DFT results

Compound; Space group; System; measured; Functional; Remark; Result
(101)-oriented Br4Cl2Rb2Tc surface; I4/mmm; t_film = 11.7 Å; -; LDA; -; surface energy γ 0.20 J/m²
Ag2O4SiZn; Pc; -; -; HSE; -; "computed largest gap near EF 2.239 eV; computed occupied-unoccupied gap 2.239 eV"
MgMn2Rh3; P4/mmm; neutral Rh_Mn, supercell of 24 atoms; -; optB88-vdW; doubtful; net spin magnetisation per cell 28.36 μB
(001)-oriented Pt4Rh3Ru2 surface; C2/m; t_film = 11.6 Å; -; optB88-vdW; -; work function 5.63 eV
C4NbTa2V; R-3m; W_Nb, 1-in-4 replacement; -; r2SCAN+rVV10; -; substitutional energy 1.68 eV
Al3AuSi2Y3; P31m; neutral Va_Au, supercell of 54 atoms; -; r2SCAN+SOC; -; DOS within ~0.4 eV of EF 0.395 states/eV per atom
(001)-oriented Co4Sn6Y surface; I-42m; t_film = 4.6 Å; -; r2SCAN+rVV10; doubtful: it includes the strain energy of another functional's geometry; surface energy γ 1.41 J/m²
Y6TaNbO14; C2; -; -; GGA-PBEsol; -; "hole effective mass (harmonic mean over directions) 1.855 m_e; G_VRH 82.63 GPa; Young's modulus E in the Hill approximation 208.6 GPa; frequency of the highest optical mode at Γ in the computed cell 866.9 1/cm; ΔE_mix vs. C2221 Y3TaO7 and C2221 Y3NbO7 -0.011 meV atom⁻¹; isotropic Poisson ratio (VRH) 0.262"
(11-20)-oriented AlCoCu6 surface; R-3m; t_film = 10.1 Å; -; HSE; doubtful: it includes the strain energy of another functional's geometry; surface energy γ 1.46 J/m²
AgS4ScSn; Imma; -; -; GGA-PBEsol; -; computed occupied-unoccupied gap 0.028 eV
Fe6Co3PtNi2; P4/mmm; -; -; GGA-PBEsol; -; "elastic tensor component C13 201.8 GPa; elastic tensor component C33 268.2 GPa; elastic tensor component C44 121.3 GPa; max. atomic spin moment ms 2.767 μB; isotropic Poisson ratio (VRH) 0.341"
(001)-oriented InS4Se4Ta4 surface; F-43m; t_film = 5.2 Å; -; TM; doubtful: it includes the strain energy of another functional's geometry; surface energy γ 0.53 J/m²
(010)-oriented AlN2Y surface; Pna21; t_film = 7.0 Å; -; r²SCAN; -; IP 4.07 eV
Ga4NP3; Cm; -; -; HSE; -; "computed largest gap near EF 1.340 eV; computed occupied-unoccupied gap 1.340 eV"
ZnIn2; Fm-3m; -; -; HSE; doubtful; DOS within ~0.4 eV of EF 0.283 states/eV per atom
In6GaP3As4; R3m; Ge substituting for In (site 3 of 6), 5.56% Ge; -; LDA; doubtful; "net spin magnetisation per cell 0.001 μB; max. atomic spin moment ms 0.000 μB"
Ca6Cl6O2S; P-31m; -; -; rVV10; -; compression modulus 31 GPa
(11-20)-oriented AgBiSr surface; R-3m; t_film = 10.0 Å; -; optPBE-vdW; -; work function 3.76 eV
InBi (indium bismuthide); P-6m2; Sn_In, 1-in-18 replacement; -; SCAN+rVV10; doubtful: it includes the strain energy of another functional's geometry; substitutional energy -0.10 eV
Hf3InZn2; P4/mmm; -; -; r2SCAN+rVV10; -; DOS within ~0.2 eV of EF 0.715 states/eV per atom
ScAlN2; R3m; neutral N vacancy (next to 3 Al and 1 Sc), 32-atom cell, from the pure elements; -; GGA-PBEsol; -; formation enthalpy 4.24 eV
RhPt4; R-3m; -; -; HSE; -; DOS within ~0.2 eV of EF 1.308 states/eV per atom
(010)-oriented Pd5Pt surface; C2/m; t_film = 8.2 Å; -; HSE; -; DOS within ~0.2 eV of EF 1.167 states/eV per atom
MgMoN2; P63/mmc; -; -; r2SCAN+D3(BJ); -; computed energy gap 0.87 eV
Mn2FeGa; Fm-3m; (110) surface, 6.1 Å film; -; HSE; doubtful: the cells may be in different spin or electronic states, so their differences needn't come from the stated change; "DOS within ~0.2 eV of EF 0.366 states/eV per atom; spin polarization near the Fermi level -5.81 %"
(010)-oriented CuMnSe3Sr surface; P21/m; t_film = 7.8 Å; -; HSE; -; work function 4.56 eV
(100)-oriented AlLaPtSi2 surface; I4mm; t_film = 6.5 Å; -; r2SCAN+SOC; -; surface energy γ 1.11 J/m²
CuAlSe2; R3m; (11-20) surface, 7.9 Å film; -; HSEsol; doubtful: this k-mesh is coarse for a metal; CBM depth below vacuum 3.95 eV
NiPt4V5; P4/mmm; -; -; PET-OMat-S (machine-learned potential); -; cell volume per atom 13.9 Å^3/atom
cubic chromium mononitride; -; -; ordered moment = 2.4 μB (for Cr, in the orthorhombic phase below the Néel point, by neutron diffraction); SCAN+rVV10; not the ground state; "DOS within ~0.4 eV of EF 0.373 states/eV per atom; spin polarization near the Fermi level 82.82 %; max. atomic spin moment ms 2.806 μB"
F6GaNiTl; P312; -; -; HSE; -; "computed largest gap near EF 5.742 eV; computed occupied-unoccupied gap 5.742 eV; max. atomic spin moment ms 1.797 μB"
HfN4Zr3; P4/mmm; P_N (next to 6 Zr), 1-in-16 replacement; -; r²SCAN; -; "unit cell dimension a 3.268 angstrom; unit-cell parameter c 9.248 angstrom; doped-site bond distance d_avg, averaged over the 6 nearest neighbours 2.438 angstrom; change in cell volume per atom 3.370 %"